{"compound": "Ti3Sn", "space_group": "Pm-3m", "method": "DFT-PBE", "bulk modulus [GPa]": 111}
{"compound": "WGeSiO6", "space_group": "P2", "method": "MACE-MPA-0 (machine-learned potential)", "remark": "without LO-TO splitting", "ω_max(Γ) [cm^-1]": 935}
{"compound": "Ga4As3Bi", "space_group": "Pmm2", "system": "at 4 GPa", "method": "CHGNet 0.3.0 (machine-learned potential)", "remark": "doubtful: it relaxed to a cell whose proportions differ from the given one's by over 8%", "volume [Å^3/atom]": 23.8}
{"compound": "CuGaSiO4", "space_group": "Cc", "system": "under biaxial strain of +1% in the (001) plane, other dimensions fixed", "method": "DFT-r2SCAN", "remark": "doubtful", "orientationally averaged effective hole mass (harmonic average) [m₀]": 4.481}
{"compound": "ZrCoH3", "space_group": "Cmcm", "method": "revPBE", "DOS within ~0.2 eV of E_F [states/eV per atom]": 0.363, "DOS spin polarization near E_F [%]": 3.54, "largest single-site spin moment (m_max) [Bohr magnetons]": 0.656}
{"compound": "ordered PtS1.5Se0.5", "system": "nanosheet", "method": "HSEsol", "remark": "doubtful", "ionization energy [eV]": 6.55}
{"compound": "Sn2SiGeO8", "space_group": "Pmmm", "method": "DFT-PBEsol", "CBM effective mass [m₀]": 0.22}
{"compound": "Mn2PtNi5", "space_group": "P4/mmm", "method": "BLYP", "remark": "doubtful: it includes the strain energy of another functional's geometry", "ΔH_f [eV per atom]": -0.13}
{"compound": "ordered W0.5Mo0.5S1.75Se0.25", "space_group": "Cm", "system": "ε_biax = +2.4% in the (100) plane", "method": "PET-OMat-S+D3(BJ) (machine-learned potential)", "volume [Å^3/atom]": 18.5}
{"compound": "ordered Zr0.5Ti0.5N", "space_group": "R-3m", "method": "MACE-MPA-0 (machine-learned potential)", "volume [Å^3/atom]": 10.9}
{"compound": "ordered Cd0.5Zn0.5Se0.5Te0.5", "space_group": "R3m", "system": "ε_biax = -3.6% in the (10-10) plane", "method": "PET-OMat-S (machine-learned potential)", "strain energy [meV/atom]": 18.86, "direction-averaged in-plane stress σ_ip (positive for tension) [GPa]": -2.882}
{"compound": "MgPbO2", "system": "sheet, +1% biaxial strain in its plane", "method": "PET-OMat-S (machine-learned potential)", "strain energy [meV/atom]": 2.331, "mean normal membrane stress (tension positive) [N/m]": 2.710}
{"compound": "Sc5Sn3", "space_group": "P63/mcm", "method": "optB88-vdW", "remark": "doubtful: it includes the strain energy of another functional's geometry", "ΔH_f [eV per atom]": -0.70}
{"compound": "ordered Mg0.5Zn0.5O", "space_group": "P3m1", "system": "ε_biax = +1% in the (0001) plane", "method": "HSE06@PBE", "calculated E_g^dir [eV]": 3.446, "measured": "Mg0.5Zn0.5O (alloy, P63mc): band gap 4.5 eV (film)"}
{"compound": "HfWO5", "space_group": "I4mm", "system": "at 6 GPa", "method": "PW91", "calculated E_g^dir [eV]": 1.669}
{"compound": "AgAl", "space_group": "R-3m", "system": "ε_biax = -1.2% in the (0001) plane", "method": "EAM (force field)", "remark": "doubtful: it relaxed to a cell whose proportions differ from the given one's by over 8%", "volume [Å^3/atom]": 16.5}
{"compound": "chalcopyrite AgInSe2", "space_group": "I-42d", "system": "+2% biaxial strain in the (001) plane", "method": "DFT-PBEsol", "volume [Å^3/atom]": 27.5, "measured": "unstrained AgInSe2 (I-42d): volume 27.00 Å³/atom (diffraction)"}
{"compound": "Ta4WMo3N8", "space_group": "C2/m", "system": "+1.5% biaxial strain in the (010) plane", "method": "PET-OMat-S (machine-learned potential)", "strain energy [meV/atom]": 9.884, "direction-averaged in-plane stress σ_ip (positive for tension) [GPa]": 9.929}
{"compound": "InTe", "space_group": "P-6m2", "system": "at 1.5 GPa", "method": "HSE06@PBE", "calculated band gap E_g [eV]": 0.77, "measured": "InTe (tetragonal TlSe-type, I4/mcm) at ambient pressure: band gap 0.4 eV (77 K, scanning tunnelling spectroscopy)"}
{"compound": "In2GaAlSe6", "space_group": "P-6m2", "method": "PBEsol+D3", "remark": "doubtful", "isotropic shear modulus μ (Hill approximation) [GPa]": 19.63, "Hill Young's modulus E_H [GPa]": 53.67, "elastic tensor component C11 [GPa]": 88.95, "elastic tensor component C12 [GPa]": 73.46, "elastic tensor component C13 [GPa]": 37.55, "elastic tensor component C33 [GPa]": 132.1}
{"compound": "GdAlO3", "space_group": "R-3c", "method": "DFT-PBE", "remark": "doubtful", "orientationally averaged effective hole mass (harmonic average) [m₀]": 0.957}
{"compound": "Ba4Fe6ReO16", "space_group": "C2", "method": "PBE+U", "volume [Å^3/atom]": 19.7}
{"compound": "ordered Cd0.2Zn0.8Se0.2Te0.8", "space_group": "R-3m", "method": "PBEsol+SOC", "calculated band gap E_g [eV]": 0.00}
{"compound": "ordered Hf0.5Ti0.5SSe", "system": "nanosheet, biaxial in-plane strain ε = +0.8%", "method": "DFT-PBEsol", "workfunction [eV]": 5.50}